First-principles data

In experiments on SrRuO3 (Pnma), the ordered moment is 1.4 μB (for Ru, at a low temperature, by neutron diffraction, on a powder).
Q: What does GGA-PBE give for cubic SRO (remark: not the ground state)?
A: The density of states within about 0.2 eV of the Fermi level is 0.397 states/eV per atom, the spin polarisation near the Fermi level is -10.90 % and the largest spin moment on one atom is 1.130 μB.

Task: estimate the r2SCAN meta-GGA result for Al$_{2}$Cu (P4/mmm, no. 123).
Answer: density of states within about 0.2 eV of the Fermi level 0.266 states/eV per atom

Task: estimate the SCAN result for GeC (Pmma).
Answer: density of states within about 0.2 eV of the Fermi level 0.186 states/eV per atom

Q: What does DFT-LDA give for Mg$_{5}$Au (R32, no. 155)?
A: The density of states within about 0.2 eV of the Fermi level is 0.304 states/eV per atom.

Q: What does DFT-LDA give for LaYCuS$_{4}$ (I4mm, no. 107) (P = 10 GPa)?
A: The density of states within about 0.2 eV of the Fermi level is 0.166 states/eV per atom.

Q: What does GGA-PBEsol give for NbMoS2Se2 (P-6m2)?
A: The density of states within about 0.2 eV of the Fermi level is 0.541 states/eV per atom.

Task: estimate the r2SCAN meta-GGA result for A15 Nb$_{3}$Ir.
Answer: density of states within about 0.2 eV of the Fermi level 0.556 states/eV per atom

Q: What does AM05 give for ZrTa$_{2}$ (Fd-3m, no. 227)?
A: The density of states within about 0.2 eV of the Fermi level is 2.114 states/eV per atom.

Task: estimate the GGA-PBE result for fluorite-type PtGa2 (Fm-3m).
Answer: density of states within about 0.2 eV of the Fermi level 0.425 states/eV per atom, mean Fermi velocity 9.737 10⁵ m/s, shear modulus (Hill average) 21.68 GPa, Young's modulus (Hill average) 61.01 GPa, elastic constant C11 130.2 GPa and elastic constant C12 99.42 GPa

Task: estimate the PBE+D4 result for lanthanum bismuthide (Fm-3m, no. 225).
Answer: density of states within about 0.2 eV of the Fermi level 0.157 states/eV per atom, mean Fermi velocity 6.326 10⁵ m/s, shear modulus (Hill average) 29.21 GPa, Young's modulus (Hill average) 73.95 GPa, elastic constant C11 134.9 GPa and elastic constant C12 11.54 GPa

Task: estimate the SCAN result for ReWS2Se2 (P3m1) (at 3 GPa).
Answer: density of states within about 0.2 eV of the Fermi level 0.410 states/eV per atom

Task: estimate the GGA-PBEsol result for NaAuCl2 (Amm2) (on the lattice of NaAgCl2) (remark: doubtful).
Answer: density of states within about 0.2 eV of the Fermi level 0.037 states/eV per atom